{"compound": "CuS2", "space_group": "Pa-3", "system": "(001) surface, 11.4 Å film", "method": "DFT (LDA)", "density of states within about 0.2 eV of the Fermi level [states/eV per atom]": 0.468}
{"compound": "ordered Sn0.2Si0.8C", "space_group": "R3m, #160", "method": "PBE+D3(BJ)", "theoretical widest gap near the Fermi level [eV]": 1.042, "theoretical gap between filled and empty levels [eV]": 1.042}
{"compound": "(111) intermetallic W3Ni surface", "space_group": "Pm-3m, #221", "system": "6.7 Å film", "method": "DFT-PBEsol", "mean distance to the nearest neighbour [Å]": 2.675, "distance between the film's outermost nuclei [Å]": 4.353, "shortest distance between two atoms [Å]": 2.666}
{"compound": "Ga3AlAs4", "space_group": "Amm2", "system": "Si substituting for Al, 1 in 4", "method": "DFT-PBE", "remark": "doubtful", "lattice constant a [Å]": 4.082, "lattice constant b [Å]": 8.133, "lattice constant c [Å]": 11.49}
{"compound": "yttrium zinc selenide Y2ZnSe4", "space_group": "Fd-3m, #227", "method": "DFT-PBE", "formation energy [eV per atom]": -1.53}
{"compound": "ordered Sn0.25Si0.75O2", "space_group": "C2/m, #12", "method": "rigid-ion Morse (force field)", "volume [Å³ per atom]": 9.2}
{"compound": "tungsten mononitride (WN)", "space_group": "P6_3mc, #186", "method": "DFT (LDA)", "volume [Å³ per atom]": 11.3, "experiment": "WN (P-6m2): volume 10.23 Å³/atom (diffraction)"}
{"compound": "MgGeN2", "space_group": "P3m1", "system": "neutral Mg-on-Ge antisite, 36-atom cell, from the pure elements", "method": "MACE-MPA-0 (machine-learned potential)", "formation energy [eV]": 0.60}
{"compound": "ordered MgAl0.5In1.5S4", "space_group": "R-3m, #166", "method": "DFT-PBE", "density [g/cm³]": 3.635, "mean distance to the nearest neighbour [Å]": 2.501, "lattice constant a [Å]": 7.610, "lattice constant c [Å]": 18.48, "mean distance from In to its 6 nearest neighbours [Å]": 2.634, "mean distance from Al to its 6 nearest neighbours [Å]": 2.485}
{"compound": "Pb6TeS2Se3", "space_group": "Cm, #8", "method": "WC", "remark": "doubtful: it includes the strain energy of another functional's geometry", "formation energy [eV per atom]": -0.44}
{"compound": "Ba2RuSnO6", "space_group": "Fm-3m", "method": "DFT-PBE", "volume [Å³ per atom]": 14.1}
{"compound": "(10-10) intermetallic CoPd surface", "space_group": "R-3m, #166", "system": "3.8 Å film", "method": "PET-OMat-S (machine-learned potential)", "surface energy [J/m²]": 1.74}
{"compound": "intermetallic PdSn4", "space_group": "Ccce, #68", "method": "DFT-PBE", "remark": "doubtful", "density of states within about 0.4 eV of the Fermi level [states/eV per atom]": 0.448}
{"compound": "NiCoGeSi", "space_group": "P2_1/m, #11", "method": "DFT-r2SCAN", "density of states within about 0.2 eV of the Fermi level [states/eV per atom]": 0.261}
{"compound": "(001) monoclinic disilver carbonate surface", "system": "9.8 Å film", "method": "DFT-r2SCAN", "theoretical band gap [eV]": 1.40, "experiment": "bulk Ag2CO3 (monoclinic, P21/m): band gap 2.5 eV"}
{"compound": "NaCl-type strontium monoselenide", "system": "arsenic replacing selenium, 1 in 16", "method": "DFT-r2SCAN", "substitution energy [eV]": 3.28}
{"compound": "wurtzite ZnO", "space_group": "P63mc", "system": "(10-10) surface, 5.6 Å film", "method": "HSE06@PBE", "ionization energy [eV]": 7.37, "experiment": "ionisation energy 7.82 eV ((10-10) face)"}
{"compound": "(110) TaTiGe2Si2 surface", "space_group": "F222, #22", "system": "6.3 Å film", "method": "DFT (LDA)", "surface energy [J/m²]": 2.03}
{"compound": "Cu", "space_group": "Fm-3m", "system": "(110) surface, 6.3 Å film", "method": "revPBE", "surface energy [J/m²]": 1.76, "experiment": "Cu (Fm-3m): mean surface energy 1.75 J/m² (in ultra high vacuum or helium)"}
{"compound": "intermetallic NiAg", "system": "(110) thin film, about 8 Å thick, with Cu for the outermost Ag", "method": "DFT-PBEsol", "work function [eV]": 4.88}
{"compound": "AlBN2", "space_group": "Cm, #8", "method": "DFT-r2SCAN", "shortest distance between two atoms [Å]": 1.486}
{"compound": "Ge9Sn2Si", "space_group": "Cm, #8", "method": "DFT-r2SCAN", "volume [Å³ per atom]": 24.4}
{"compound": "Al2Cl5F", "system": "sheet", "method": "PET-OMat-S (machine-learned potential)", "remark": "doubtful: the cell and its end members may not have kept one structure", "energy of mixing from AlCl3 and AlF3 as such sheets [meV/atom]": 16.21}
{"compound": "intermetallic Al3Co", "space_group": "Pm-3m, #221", "method": "DFT-PBEsol", "volume [Å³ per atom]": 13.3}
{"compound": "wurtzite zinc monoselenide", "space_group": "P6_3mc, #186", "system": "under +2% of biaxial strain in the (0001) plane", "method": "DFT-PBE", "lattice constant a [Å]": 4.131, "lattice constant c [Å]": 6.565, "experiment": "unstrained ZnSe (wurtzite, P63mc): a = 4, c = 6.54 Å (300 K)"}
{"compound": "(010) Al2In2N3P surface", "space_group": "Cm, #8", "system": "5.3 Å film", "method": "DFT-PBEsol", "electron affinity [eV]": 4.53}
{"compound": "ordered Mg0.5Zn0.5O", "space_group": "P3m1, #156", "system": "neutral magnesium vacancy (site 1 of 3), 36-atom cell, from the pure elements", "method": "MACE-MPA-0 (machine-learned potential)", "formation energy [eV]": 6.96}
{"compound": "C", "system": "F substituting for C in a sheet, under +3.2% of biaxial strain in its plane, 1 in 32", "method": "HSE03", "remark": "doubtful", "theoretical widest gap near the Fermi level [eV]": 0.759}
{"compound": "Mg2GeO4", "space_group": "Fd-3m", "system": "neutral O vacancy, 28-atom cell, from the pure elements", "method": "MACE-MPA-0 (machine-learned potential)", "formation energy [eV]": 4.97}
{"compound": "millerite (nickel sulphide)", "system": "(11-20) slab, 14.1 Å film", "method": "optB86b-vdW", "remark": "doubtful: it includes the strain energy of another functional's geometry", "surface energy [J/m²]": 0.91}
{"compound": "Mo3CrN4", "space_group": "P-6m2", "system": "C substituting for N (next to 6 Mo), 1 in 16", "method": "DFT-PBEsol", "remark": "doubtful: it includes the strain energy of another functional's geometry", "substitution energy [eV]": 0.73}
{"compound": "CrIBr2", "system": "2D form", "method": "vdW-DF2", "ionization energy [eV]": 6.02}